Computed values

Crystal & Space group & Case & Method & Volume [Å³ per atom] & experiment \\
\hline
Al$_3$GaNSb$_3$ & Cm & - & PBEsol & 23.2 & - \\
ZrGeSi2O8 & Pm & - & rigid-ion Morse (force field) & 9.7 & - \\
Ni & Fm-3m & - & WC & 10.4 & volume = 10.94 Å³/atom (diffraction) \\
Heusler Zn$_2$AgAu & - & (001)-plane biaxial strain: +2.4% & PBE & 16.3 & unstrained Zn2AgAu (Fm-3m): volume = 15.60 Å³/atom (diffraction) \\